At the HSE06 level, Mg₃Sc₂O₆ in R3m shows a calculated smallest valence-to-conduction band gap at the same k-point of 4.607 eV, an orientationally averaged effective hole mass (harmonic average) of 1.352 m_e, a G_VRH of 62.88 GPa, a Hill Young's modulus EH of 164.8 GPa, a second-order elastic constant C11 of 247.4 GPa and a second-order elastic constant C12 of 137.8 GPa.
According to B1WC, GaBN2 in P-4m2 (+2% uniaxial strain along [110]) has a calculated smallest valence-to-conduction band gap at the same k-point of 4.685 eV.
According to r²SCAN+rVV10, Sn3Br2I4 in P-3m1 (at 4 GPa) has a calculated smallest valence-to-conduction band gap at the same k-point of 1.490 eV.
At the HSE06+D3(BJ) level, InGaS3 in Cmc21 (-0.5% uniaxial strain along [001]) shows a calculated smallest valence-to-conduction band gap at the same k-point of 3.003 eV. Measurements on unstrained InGaS3 (P61) find a band gap of 2.73 eV (imaging spectroscopic ellipsometry).
According to PBEsol+D3(BJ), Au₂CdGeS₃Se in Cm has a calculated smallest valence-to-conduction band gap at the same k-point of 0.562 eV.
At the r²SCANh+SOC level, ZrCl₂ in Fmm2 shows a calculated smallest valence-to-conduction band gap at the same k-point of 2.056 eV.
According to HSE06+D3(BJ), Sn₂TeSe₆ in P3̄1m has a calculated smallest valence-to-conduction band gap at the same k-point of 1.619 eV.
At the PBEsol level, Ag₂CuAsO₄ in P1 (remark: doubtful: the gap is so narrow that the bands may be crossed or inverted) shows a calculated smallest valence-to-conduction band gap at the same k-point of 0.476 eV.